{"compound": "CrCo2Ni2", "space_group": "C2/m", "method": "mBEEF", "net moment [μB/atom]": 1.44}
{"compound": "AuV", "space_group": "P4/nmm", "system": "constrained to the TiAu lattice", "method": "r²SCAN", "net moment [μB/atom]": 0.52}
{"compound": "BiMn2", "space_group": "P4/nmm", "method": "TASK", "remark": "not the ground state", "net moment [μB/atom]": 2.88}
{"compound": "ordered VPtS3Te0.5Se0.5", "space_group": "Cm", "method": "rVV10", "net moment [μB/atom]": 0.16}
{"compound": "CoY6O12", "space_group": "R-3", "system": "constrained to the Sc6CoO12 lattice", "method": "HSE", "net moment [μB/atom]": 0.16}
{"compound": "MnNi2Co", "space_group": "R-3m", "method": "HSE", "net moment [μB/atom]": 1.89}
{"compound": "MoPt2Se4Te2", "space_group": "P-3m1", "method": "r²SCAN+SOC", "remark": "doubtful: the run may have ended in a false, metastable or unconverged electronic or spin state", "net moment [μB/atom]": 0.01}
{"compound": "FeGe2", "space_group": "I4/mcm", "system": "ε_[001] = -2.4%, uniaxial", "method": "r²SCAN+rVV10", "net moment [μB/atom]": 0.55}
{"compound": "Ni5Ge", "space_group": "P-1", "method": "HSE", "net moment [μB/atom]": 0.56}
{"compound": "MnAgO2", "space_group": "C2/m", "system": "-1% biaxial strain parallel to (100)", "method": "HSE", "remark": "not the ground state", "net moment [μB/atom]": 1.00}
{"compound": "CrBaF6", "space_group": "R-3m", "system": "+1% biaxial strain parallel to (0001)", "method": "r²SCAN", "net moment [μB/atom]": 0.25}
{"compound": "NiInF6", "space_group": "R-3", "system": "+3% axial strain along [0001] at fixed cross-section", "method": "r²SCAN+rVV10", "net moment [μB/atom]": 0.38}
{"compound": "2H-VTe2", "method": "r²SCAN+rVV10+SOC", "net moment [μB/atom]": 0.33}
{"compound": "Mn2CaAs2", "space_group": "P-3m1", "system": "+1% biaxial strain parallel to (0001)", "method": "LDA", "remark": "not the ground state", "net moment [μB/atom]": 1.68}
{"compound": "TaCoIrAl", "space_group": "Pmmm", "system": "on the lattice of TaRuIrAl", "method": "GGA-PBEsol", "net moment [μB/atom]": 0.23}
{"compound": "CrCo2Te4", "space_group": "P-42m", "method": "rVV10", "remark": "not the ground state", "net moment [μB/atom]": 0.29}
{"compound": "ordered CuSn0.5Si0.5O3", "space_group": "Pmm2", "method": "PBEsol+U", "remark": "not the ground state; doubtful: it relaxed to a cell whose proportions differ from the given one's by over 8%", "net moment [μB/atom]": 0.20}
{"compound": "B2 PdMn", "space_group": "Pm-3m", "system": "strained +3.6% in shear between [110] and [001]", "method": "r²SCAN", "remark": "not the ground state", "net moment [μB/atom]": 2.29}
{"compound": "Ti3AuN", "space_group": "Pm-3m", "system": "+3% biaxial strain in the (001) plane, other dimensions held", "method": "GGA-PBEsol", "net moment [μB/atom]": 0.14}
{"compound": "InGaAlVAs4", "space_group": "Pm", "system": "+1.6% uniaxial strain along [100]", "method": "HSE", "net moment [μB/atom]": 0.25}
{"compound": "CuNaAsO4", "space_group": "I-4", "method": "MGGAC", "net moment [μB/atom]": 0.14}
{"compound": "NaFeO6Cl", "space_group": "P312", "method": "TASK", "net moment [μB/atom]": 0.22}
{"compound": "Mn2CoSn", "space_group": "F-43m", "system": "-1% biaxial strain in the (111) plane", "method": "optB88-vdW", "remark": "doubtful: the run may have ended in a false, metastable or unconverged electronic or spin state", "net moment [μB/atom]": 1.84, "experiment": "unstrained Mn2CoSn (F-43m): saturation moment per atom = 0.745 μB (polycrystal, 5 K, SQUID)"}
{"compound": "Co3Ge", "space_group": "Pm-3m", "method": "mBEEF", "net moment [μB/atom]": 1.18}
{"compound": "Zn4Cu2Fe", "space_group": "I4/mmm", "method": "optB86b-vdW", "net moment [μB/atom]": 0.29}
{"compound": "MnGa2S4", "space_group": "I-4", "method": "r²SCAN+SOC", "net moment [μB/atom]": 0.71}
{"compound": "Co3Fe2", "space_group": "I4/mmm", "method": "r²SCAN", "net moment [μB/atom]": 2.26}
{"compound": "Mn3Ag3O4", "space_group": "R-3m", "method": "LDA", "remark": "not the ground state", "net moment [μB/atom]": 1.39}
{"compound": "PbVO2", "space_group": "R-3m", "system": "ε_[1-100] = +3%, uniaxial", "method": "GGA-PBEsol", "net moment [μB/atom]": 0.44}
{"compound": "stannite Cu2MnSnSe4", "space_group": "I-42m", "system": "-1% biaxial strain in the (001) plane", "method": "r²SCAN", "net moment [μB/atom]": 0.62}
{"compound": "OsCsF6", "space_group": "R-3m", "system": "strained +1.2% in shear between [1-100] and [11-20]", "method": "HSE", "net moment [μB/atom]": 0.38}
{"compound": "CrKO2", "space_group": "Cmcm", "method": "r²SCAN", "net moment [μB/atom]": 0.00}